compound, symmetry, case, theory, remark, result, measured
Heusler MnNi₂Ge, -, -, PBE, -, D(E) averaged from about 0.2 eV below to about 0.2 eV above E_F 0.632 states/eV per atom; average electron speed at the Fermi level 4.277 10⁵ m/s; degree of spin polarisation around E_F -25.11 %; maximum site-projected spin moment 3.772 Bohr magnetons, -
Si₄C, "Cm, No. 8", under biaxial strain of +0.5% in the (0001) plane, r2SCAN, -, maximum first-shell C–neighbour separation r_max 2.126 Å, -
Ti3SiO8, C2/m, "+2% biaxial strain in the (001) plane, other dimensions held", PET-OMat-S+D3(BJ) (machine-learned potential), -, E(ε) − E(0) 12.91 meV per atom; average of the two in-plane principal stresses (tension taken as positive) 10.15 GPa, -
TaMoRe₂, "P2/m, No. 10", -, PET-MAD-S 1.6 (machine-learned potential), -, average volume per atom 15.6 Å³ per atom, -
Hf₅Co₄Ni, "P4/mmm, No. 123", "(001) plane strained biaxially by +3%, remaining dimensions unchanged", LDA, -, D(E) averaged from about 0.2 eV below to about 0.2 eV above E_F 1.039 states/eV per atom; maximum site-projected spin moment 0.000 Bohr magnetons, -
Ti₃Ag, "Pm-3m, No. 221", -, EAM (force field), -, longitudinal acoustic velocity (polycrystalline average) 4.949 km s⁻¹; transverse acoustic velocity v_T in polycrystalline form 2.310 km s⁻¹; Debye temperature Θ_D from the average sound velocity 295.5 K, -
Fe₂CoNi₅, "Pmmm, No. 47", "(100) plane strained biaxially by -2.4%, remaining dimensions unchanged", PBE, -, D(E) averaged from about 0.2 eV below to about 0.2 eV above E_F 0.634 states/eV per atom; degree of spin polarisation around E_F -53.32 %; maximum site-projected spin moment 2.725 Bohr magnetons, -
Ti₂FeAlO₆, "Pmm2, No. 25", -, r²SCAN+rVV10, -, magnetic moment 0.60 μ_B/atom, -
Cd2MnTe3, Cm, +3% uniaxial strain along [010], LDA, -, electron effective mass m* 0.12 m_0, -
ordered Mg₀.₅Zn₀.₅O, "Pmc2₁, No. 26", +1% [100] uniaxial strain, PBEsol, -, lowest q = 0 optical phonon frequency ν_opt (minus sign if imaginary) 97.62 1/cm, -
SnHfSi₂O₈, "Pmmm, No. 47", -, MACE-MPA-0 (machine-learned potential), -, lowest q = 0 optical phonon frequency ν_opt (minus sign if imaginary) 91.70 1/cm, -
AgGaSn₂O₆, "R3, No. 146", -, SevenNet-0 (machine-learned potential), without LO-TO splitting, ω_max(Γ) 632 1/cm, -
Bi3SbTe6, -, "sheet, +1.6% biaxial strain in its plane", r2SCAN, -, E(ε) − E(0) 3.795 meV per atom; mean in-plane stress (σ_xx + σ_yy)/2 (negative in compression) 1.132 N/m, -
anatase-type SnO2, I41/amd, +1% uniaxial strain along [001], GW (G0W0@PBE), -, calculated smallest direct gap 3.791 eV, unstrained SnO2 (P42/mnm): band gap 3.6 eV (bulk)
rock salt ScP, -, -, LDA+SOC, -, D(E) averaged from about 0.2 eV below to about 0.2 eV above E_F 0.132 states/eV per atom, -
Ca₂WMoO₈, "C2, No. 5", -, PET-MAD-S 1.6+D3(BJ) (machine-learned potential), -, average volume per atom 13.4 Å³ per atom, -
InNbS₄, "I-4, No. 82", -, r²SCAN+D3(BJ), -, E_form -0.84 eV atom⁻¹, -
RuPtCu2Al8, C222, -0.75% biaxial strain in the (001) plane, PET-MAD-S 1.6 (machine-learned potential), -, average volume per atom 15.1 Å³ per atom, -
LaLuAl₂O₆, "R32, No. 155", -, PBE, -, calculated band-gap energy 4.90 eV, -
Ga₃PAs₂, "Cc, No. 9", -, PBEsol, -, direction-averaged hole mass m_h (harmonic mean) 0.122 m_0, -
ThLa, Pm-3m, -, PBEsol, -, E_form 0.22 eV atom⁻¹, -
BaNCSCl, "P2₁/m, No. 11", +1.5% [010] uniaxial strain, PBE, without LO-TO splitting, ω_max(Γ) 2077 1/cm, -
wurtzite AlSb, P63mc, "-4.5% biaxial strain in the (0001) plane, other dimensions held", LDA, -, direction-averaged hole mass m_h (harmonic mean) 0.256 m_0; E(ε) − E(0) 55.53 meV per atom; average of the two in-plane principal stresses (tension taken as positive) -7.637 GPa, "unstrained AlSb (zincblende, F-43m): hole mass 0.4 m_e (300 K)"
TaNb₂C₃, "Immm, No. 71", sheared by +4.5% between the [010] and [100] axes, PBE, -, D(E) averaged from about 0.2 eV below to about 0.2 eV above E_F 0.339 states/eV per atom; E(ε) − E(0) 11.85 meV per atom; shear component of the stress tensor 7.643 GPa, -
AlCu, "P-6m2, No. 187", +2% [1-100] uniaxial strain, AM05, -, D(E) averaged from about 0.2 eV below to about 0.2 eV above E_F 0.244 states/eV per atom; average electron speed at the Fermi level 8.336 10⁵ m/s; E(ε) − E(0) 1.475 meV per atom; tension-positive uniaxial stress 2.272 GPa, -
Ga₅AlP₃As₃, "Pmm2, No. 25", -, revPBE, doubtful, electron effective mass m* 0.17 m_0, -
ordered Ga₀.₂₅Al₀.₇₅As, "Amm2, No. 38", -1.5% [100] uniaxial strain, r²SCAN+D3(BJ)-ATM, -, lowest q = 0 optical phonon frequency ν_opt (minus sign if imaginary) 67.85 1/cm; average ε_∞ 8.867; orientationally averaged refractive index in the long-wavelength limit 2.978, "Ga0.25Al0.75As (alloy, F-43m): refractive index 3.08 (film, at 1310 nm, m-line grating coupling)"
cubic perovskite PbTiO₃, -, -, mBJ, -, direction-averaged hole mass m_h (harmonic mean) 0.516 m_0, -
Te-I, -, under biaxial strain of -0.75% in the (0001) plane, vdW-DF2, doubtful: it relaxed to a cell whose proportions differ from the given one's by over 8%; without LO-TO splitting, ω_max(Γ) 118 1/cm, "unstrained Te (P3121): highest zone-centre phonon 141.2 cm⁻¹ (powder, Raman)"
BaCaOS, Cmcm, -, PBEsol, without LO-TO splitting, ω_max(Γ) 578 1/cm, -
La₃YC, "Pm-3m, No. 221", -, PBE, -, calculated band-gap energy 0.00 eV, -
LiBiBr₄, -, "2D form, +1% equibiaxial in-plane strain", GLLB-SC, -, calculated smallest direct gap 4.544 eV, -